In7Si (Pm, monoclinic); r2SCAN; volume per atom: 26.3 Å³/atom
AlN2O6F (Fdd2, orthorhombic); r2SCAN+rVV10; volume per atom: 11.5 Å³/atom
Ni2Ge3O6(CO3)2 (C2/m); HSE06; volume per atom: 10.6 Å³/atom
Sc3HfFePd3Sb4 (R3m); r2SCAN+rVV10; volume per atom: 20.6 Å³/atom
Y3B (I4/mmm, tetragonal); r2SCAN; volume per atom: 27.1 Å³/atom
KGa2Te6Cl9 (P1); r2SCAN+rVV10; volume per atom: 33.2 Å³/atom
TiInF4 (Cmcm, orthorhombic); r2SCAN+U; volume per atom: 15.7 Å³/atom
Y2ReFe3 (P63/mmc); r2SCAN; volume per atom: 17.3 Å³/atom
strontium zirconate (SrZrO3) (R-3m, rhombohedral); r2SCAN; volume per atom: 19.9 Å³/atom; vs measured: SrZrO3 (Pnma): volume = 13.79 Å³/atom (diffraction)
wurtzite LiF (P63mc); r2SCAN; volume per atom: 9.8 Å³/atom; vs measured: LiF (Fm-3m): volume = 8.17 Å³/atom (diffraction)
Be4Mn2B2O11 (Cc); HSE06; volume per atom: 7.7 Å³/atom
HoGaBr6 (P-1); r2SCAN+rVV10; volume per atom: 32.1 Å³/atom
MnCo3Ga12 (Amm2); r2SCAN; volume per atom: 15.6 Å³/atom
GeTe (R-3m); r2SCAN+rVV10; volume per atom: 28.5 Å³/atom; vs measured: GeTe (Fm-3m): volume = 27.27 Å³/atom (diffraction)
ZrTaN3 (C2221); r2SCAN; volume per atom: 11.2 Å³/atom
In2MgSr2N4 (C2/m, monoclinic); r2SCAN; volume per atom: 16.3 Å³/atom